Crystal & Space group & System & Method & Remark & Incompressibility [GPa] & lab value \\
\hline
Cu3AsS4 & Pc & - & PET-OMat-S (machine-learned potential) & - & 56 & - \\
tetragonal Ca₂ZrO₂Se₂ & I4/mmm & - & SevenNet-0 (machine-learned potential) & - & 82 & - \\
cubic LiScRhPt & F4̄3m & at the lattice parameters of MgScRhPt & PET-MAD-S 1.6 (machine-learned potential) & - & 87 & - \\
Co3Ag4Cu & P2/m & - & EAM (force field) & - & 141 & - \\
Zr5MnRh4 & P4/mmm & - & PET-OMat-S (machine-learned potential) & - & 160 & - \\
tetragonal Ti₅Fe₄Ir & P4/mmm & - & SevenNet-0 (machine-learned potential) & - & 183 & - \\
rhombohedral TaWCSi & R3m & - & MACE-MPA-0 (machine-learned potential) & - & 167 & - \\
tetragonal Na₃SeO₄F & I4/mcm & - & SevenNet-l3i5 (machine-learned potential) & - & 29 & - \\
tetragonal TaMnPd₆ & P4/mmm & external pressure of 10 GPa & HSE & - & 231 & - \\
tetragonal WRu₄Ag₃ & I4/mmm & - & PET-OMat-S (machine-learned potential) & - & 187 & - \\
AuCu3-type PuAl₃ & - & - & GGA-PBEsol & - & 87 & - \\
tetragonal Mo₅Pt₄Mn & P4/mmm & - & MACE-MPA-0 (machine-learned potential) & - & 261 & - \\
hexagonal Ba₂PtNiSb₂ & P6̄m2 & - & GGA-PBEsol & - & 61 & - \\
tetragonal Hf₅Ru₃ & P4/mmm & - & r²SCAN & - & 171 & - \\
hexagonal CeCu₂Al₃ & P6/mmm & - & SevenNet-0 (machine-learned potential) & - & 98 & - \\
double perovskite Ba₂MoNiO₆ & - & - & GGA-PBEsol & not the ground state & 148 & - \\
tetragonal NbCu₂ & I4/mmm & - & GGA-PBEsol & - & 175 & - \\
orthorhombic Co₃AlCu₂ & Amm2 & - & EAM (force field) & - & 101 & - \\
tetragonal MgY₂GaO & P4/mmm & - & GGA-PBEsol & - & 86 & - \\
cubic Y₂Ni₂O₇ & Fd3̄m & - & BEEF-vdW & - & 176 & - \\
weberite-type La₃NbO₇ & Pnma & - & HSE & - & 115 & - \\
orthorhombic FeRu₃ & Pmm2 & - & GGA-PBEsol & - & 338 & - \\
tetragonal ZrGaSn₂ & I4/mmm & - & PET-OMAD-S (machine-learned potential) & - & 87 & - \\
trigonal Ni₂CuIn₂ & P3̄m1 & - & MACE-MPA-0 (machine-learned potential) & - & 97 & - \\
hexagonal Mg₆AgGa₂ & P6̄2m & - & HSE & - & 49 & - \\
monoclinic Li₂GeSe₃ & Cc & - & PET-OMAD-S (machine-learned potential) & - & 28 & - \\
Ba2CaMgCd2N2As2 & Cm & - & PET-MAD-S 1.6 (machine-learned potential) & - & 58 & - \\
orthorhombic ZrGeO₄ (zirconium orthogermanate) & Cmmm & - & GGA-PBEsol & - & 218 & ZrGeO4 (I41/a): bulk modulus 238 GPa (high-pressure angle-dispersive powder X-ray diffraction) \\
orthorhombic La₂YBiO₄Te₂ & Amm2 & - & GGA-PBEsol & - & 76 & - \\
tetragonal Ba₂SrRuS₆ & I4/m & - & MACE-MPA-0 (machine-learned potential) & - & 59 & - \\
La3S4 & Cmmm & - & r²SCAN & - & 55 & La3S4 (I-43d): bulk modulus 74 GPa \\
triclinic C₁₇Fe₅PtO₁₆ & P1̄ & - & rVV10 & - & 12 & - \\